Compound  Space group  Method  Remark  Computed VBM–CBM gap [eV]  expt.
CdSbS2Br  C2/m  DFT-HSE06  -  2.33  -
Ruddlesden–Popper Nd2Ti2O5S2  -  DFT-HSE06  4f levels left out  2.04  -
ordered K0.5Na0.5IO3  R3  DFT-HSE06  -  4.18  -
NaTaO3  R-3  DFT-r2SCAN  -  5.24  NaTaO3 (Pnma): optical gap = 4.0 eV (at room temperature, from the onset of optical absorption)